GeSn₂C₂ in R3m was studied in vdW-DF, where its volume equals 19.3 Å³ per atom.
WSTe in P6̄m2 (30% unlike-species pairs, P3m1 ordering) was studied in SevenNet-l3i5+D3(BJ) (machine-learned potential), where its volume equals 20.4 Å³ per atom.
Within PBEsol, intermetallic Ti₂Ta₂Ru₅Ni in P4mm (under uniaxial strain of -2.4% in the [100] direction) is found to have a volume of 14.2 Å³ per atom.
Within PBEsol, the strontium ruthenium tin oxide Sr₂RuSnO₆ in I4/m (under uniaxial strain of +3% in the [110] direction) is found to have a volume of 12.9 Å³ per atom.
Within EAM (force field), intermetallic Ti₃TaCo₁₂ in R3̄m (under biaxial strain of +2.4% in the (0001) plane) is found to have a volume of 13.0 Å³ per atom.
Si₄C₃Ge in P4̄m2 was studied in PET-OMat-S (machine-learned potential), where its volume equals 12.6 Å³ per atom.
the aluminum nitride AlN in F4̄3m was studied in r2SCAN, where its volume equals 10.4 Å³ per atom. Measurements on AlN (P63mc) find a volume of 10.43 Å³/atom (diffraction).
GaAlNP in P3m1 was studied in PET-OMat-S (machine-learned potential), where its volume equals 15.9 Å³ per atom.
Within PBE, Cu4InGa3O8 in P-3m1 (+1.5% biaxial strain in the (0001) plane) is found to have a volume of 12.4 Å³ per atom.
4H-GeC in P6₃mc was studied in PBEsol, where its volume equals 11.9 Å³ per atom.
Within PBEsol, the vanadium tin oxide VSnO₄ in Cmmm is found to have a volume of 11.0 Å³ per atom.
Within PBE+U, the titanium manganese silver oxide Ti₂Mn₆AgO₁₃ in R3̄ is found to have a volume of 11.7 Å³ per atom.
the cobalt germanide CoGe in Pnma was studied in PBEsol, where its volume equals 12.7 Å³ per atom.
Within PBE+D3(BJ), Rb₂Cs₂PI in R3̄m is found to have a volume of 52.9 Å³ per atom.
NbWS4 in P-6m2 (+0.8% biaxial strain in the (0001) plane) was studied in rev-vdW-DF2, where its volume equals 18.8 Å³ per atom.
Within PBE, In₃Cl₂I in P6̄m2 is found to have a volume of 36.6 Å³ per atom.
Within PET-OMAD-S (machine-learned potential), ordered MgS₀.₅Se₀.₅ in P3m1 is found to have a volume of 24.3 Å³ per atom.
intermetallic Cu₂CdSn in P6̄m2 (under biaxial strain of +1.2% in the (112̄0) plane) was studied in PBE, where its volume equals 19.2 Å³ per atom.
Within PET-OMAD-S (machine-learned potential), ordered Sc₀.₅In₀.₅N in P3m1 is found to have a volume of 14.8 Å³ per atom.
intermetallic MnFePb₄ in I422 was studied in MACE-MPA-0 (machine-learned potential), where its volume equals 23.5 Å³ per atom.
Within PET-OMat-S (machine-learned potential), cubic CsGeCl₃ is found to have a volume of 30.6 Å³ per atom.
tetragonal BiOCl in P4/nmm (at p = 6 GPa) was studied in PET-OMat-S+D3(BJ) (machine-learned potential), where its volume equals 17.2 Å³ per atom. When BiOCl (P4/nmm) at ambient pressure is measured, the volume is 18.59 Å³/atom (diffraction).
Within PBE+D3(BJ), MoSTe in R3m is found to have a volume of 20.0 Å³ per atom.
the tungsten phosphide WP in P6̄m2 (under biaxial strain of -3% in the (0001) plane) was studied in PBE, where its volume equals 14.0 Å³ per atom. In experiments on unstrained WP (Pnma), the volume is 14.39 Å³/atom (diffraction).
tetragonal Ruddlesden–Popper La₄Ni₃O₁₀ was studied in PBEsol, where its volume equals 11.6 Å³ per atom. Measurements on La4Ni3O10 (Cmce) find a volume of 12.16 Å³/atom (diffraction).
ordered GaAs₀.₅Sb₀.₅ in P3m1 was studied in LDA, where its volume equals 24.9 Å³ per atom.
Within r2SCAN, Ba2LuSbO6 in Fm-3m is found to have a volume of 14.6 Å³ per atom.
Within PBEsol, the yttrium scandium aluminum nitride YScAlN₃ in Imm2 (under biaxial strain of -1% in the (010) plane) is found to have a volume of 11.3 Å³ per atom.
Al₄P₂AsSb in Pmm2 (at p = 8 GPa) was studied in PBEsol, where its volume equals 21.1 Å³ per atom.
the iridium selenide Ir₃Se₈ in R3̄ was studied in MACE-MPA-0 (machine-learned potential), where its volume equals 20.2 Å³ per atom.
the sodium zinc phosphide NaZnP in P6₃mc was studied in PBEsol, where its volume equals 22.0 Å³ per atom.
GeSiCSn in P3m1 was studied in rev-vdW-DF2, where its volume equals 18.5 Å³ per atom.